HSE06 predicts that Sc3In3Ga2N8 (P2/m, #10) has a calculated smallest direct gap of 2.578 eV.
PBEsol predicts that LiBaScP2 (I-4m2, #119) has a calculated smallest direct gap of 0.855 eV.
In the lab, unstrained KSbS2 (C2/c) shows a band gap of 1.67 eV (polycrystal, 300 K, database entry flagged as not calculated). B1WC predicts that KSbS2 (C2/c) (+1.5% uniaxial strain along [010]) has a calculated smallest direct gap of 2.486 eV.
HISS gives PbO2 (Pnnm, #58) a calculated smallest direct gap of 1.610 eV.
Measurements on unstrained In2S3 (β, I41/amd) find a smallest direct gap of 2.03 eV (300 K, optical). r2SCAN gives In2S3 (C2/m, #12) (on the lattice of Sc2S3) a calculated smallest direct gap of 1.358 eV.
HSE06+D3(BJ) predicts that BiSb3SeTe5 (Pm, #6) has a calculated smallest direct gap of 0.155 eV.
TPSS gives InBr2I (P63/mmc) a calculated smallest direct gap of 1.361 eV.
HISS predicts that In7PAs6 (R3m, #160) has a calculated smallest direct gap of 0.924 eV and a hole mass (harmonic mean over directions) of 0.121 m_e.
HISS gives Cs3Rb2CuSb2 (R-3m) (+4.5% shear strain between [0001] and [11-20]) a calculated smallest direct gap of 2.097 eV.
When Ga2S3 (Cc) is measured, the band gap is 3.2 eV. EV93 predicts that Ga2S3 (R-3c, #167) has a calculated smallest direct gap of 1.186 eV.
HSE06 gives BeCu2SiS4 (I-42m, #121) (+1% biaxial strain in the (100) plane) a calculated smallest direct gap of 2.841 eV.
HSE06 gives SrPb2Se3 (P-3m1, #164) a calculated smallest direct gap of 1.567 eV.
TASK gives TeS2 (P-3m1, #164) (-3% biaxial strain in the (0001) plane) a calculated smallest direct gap of 1.133 eV.
DD-r²SCANH predicts that RbGaAsH (P3m1, #156) (on the lattice of RbAlAsH) has a calculated smallest direct gap of 1.901 eV.
PBEsol predicts that K2S2O5 (P21/m, #11) (-1.5% biaxial strain in the (001) plane) has a calculated smallest direct gap of 3.428 eV.
LDA predicts that Ag2ZnSiTe4 (I-4, #82) has a calculated smallest direct gap of 0.469 eV.
SCAN0 gives BeB2C2 (Pnnm, #58) a calculated smallest direct gap of 3.600 eV.
r2SCAN predicts that Mg2Cd3ZnO6 (C2) has a calculated smallest direct gap of 1.349 eV.
evGW0@PBEsol predicts that MgCd7Te8 (P3m1) has a calculated smallest direct gap of 1.456 eV.
In experiments on Al2O3 (α (sapphire), R-3c), the band gap is 8.8 eV. evGW@r²SCAN predicts that Al2O3 (C2/m, #12) has a calculated smallest direct gap of 8.187 eV.
HSE06 predicts that LaCoH6 (R-3m, #166) has a calculated smallest direct gap of 3.437 eV.
TPSSh predicts that RbLi2YCl6 (R-3, #148) has a calculated smallest direct gap of 6.477 eV.
HSE06 gives Al5P3BiSb (R3m, #160) (+3.6% shear strain between [1-100] and [0001]) (remark: doubtful) a calculated smallest direct gap of 0.556 eV.
Measurements on SnO2 (P42/mnm) find a band gap of 3.5 eV (n-type electrode). AM05 gives rutile SnO2 (-0.8% uniaxial strain along [110]) a calculated smallest direct gap of 0.970 eV.
TPSS predicts that thortveitite-type Sc2Ge2O7 (C2/m, #12) (-0.75% biaxial strain in the (100) plane) has a calculated smallest direct gap of 4.822 eV.
HSE06 gives HfTi3Si2C6 (P3m1, #156) (+0.75% biaxial strain in the (0001) plane) a calculated smallest direct gap of 1.575 eV.
evGW@r²SCAN gives Pb3SnS4 (R-3m) (at 2 GPa) a calculated smallest direct gap of 0.335 eV.
r²SCAN+D4 gives In2Al4P3As3 (P3m1, #156) (-1% biaxial strain in the (0001) plane) a calculated smallest direct gap of 1.396 eV.
HSE06 predicts that InAl5P6 (P3m1) has a calculated smallest direct gap of 2.488 eV and a hole mass (harmonic mean over directions) of 0.402 m_e.
BLYP predicts that RbCsCaH4 (I4mm, #107) has a calculated smallest direct gap of 3.282 eV.
PBEsol gives ordered AlAs0.5Sb0.5 (P3m1, #156) a calculated smallest direct gap of 0.305 eV.
PBEsol predicts that K2MgGeSe4 (I-42m, #121) (+3.6% biaxial strain in the (110) plane, other dimensions held) has a calculated smallest direct gap of 1.873 eV.